Formula  Symmetry  Case  expt.  Theory  Remark  Result
Ga3InP4  Cm  -  -  GLLB-SC  -  hole effective mass (harmonic mean over directions) 0.238 m₀
AsLi6N  P-6m2  -  -  PET-OMat-S (machine-learned potential)  -  heat of formation -0.44 eV per atom
hexagonal diamond silicon  -  -1.5% (0001) biaxial strain  unstrained Si (Fd-3m): volume = 20.02 Å³/atom (298 K, diffraction)  modified Tersoff (force field)  -  volume per atom 19.6 Å³/atom
Fe2Ni3Pt3  P4mm  -  -  PET-OMat-S (machine-learned potential)  -  lowest zone-centre optic mode frequency (negative when imaginary) 94.81 cm^-1
CoNiSnZn  P4mm  +1.2% (001) biaxial strain  -  SCAN  -  calculated band gap 0.00 eV
Mo2ReS8Ti  Imm2  -  -  GFN1-xTB (tight binding)  doubtful: it relaxed to a cell whose proportions differ from the given one's by over 8%  volume per atom 17.1 Å³/atom
Bi2Cr3O9Sb  C2/m  -  -  PBE+U  -  heat of formation -1.98 eV per atom
GaInSe2  -  sheet, fixed InGaS2 cell  -  HSE03  doubtful  electron affinity 3.42 eV
Mo2P4TaW  Pmm2  -  -  DFT-PBEsol  doubtful: it includes the strain energy of another functional's geometry  heat of formation -0.73 eV per atom
Ge2SbTe5Y  P3m1  under an applied pressure of 2 GPa  -  DFT-PBE  -  electron effective mass m* 0.37 m₀
BaO9Pb2Zr3  Amm2  uniaxial ε_[100] = +3%, ε⊥ = 0  -  DFT-PBEsol  -  mean nearest-neighbour distance 2.155 Å; smallest first-neighbour distance of lead 2.344 Å; distance from Pb to its farthest first-shell neighbor 2.344 Å
Mo2NbS8W  Pmm2  -  -  PBE+D3(BJ)  -  heat of formation -1.03 eV per atom
galena (PbS)  Fm-3m  -  formation enthalpy = -100.4 kJ/mol (298 K)  PET-OMAD-S (machine-learned potential)  -  heat of formation -0.55 eV per atom
CoNi3Si8  P4/mmm  -  -  MACE-MPA-0 (machine-learned potential)  -  volume per atom 13.3 Å³/atom
Na3As-type Rb3As  P63/mmc  +2% biaxial strain in the (0001) plane  -  PBEsol+D3  -  strain-induced change in total energy 2.489 meV per atom; mean biaxial stress (tension positive) 0.573 GPa
SrPbZr2O6  Pmm2  -  -  MACE-MPA-0 (machine-learned potential)  -  volume per atom 15.1 Å³/atom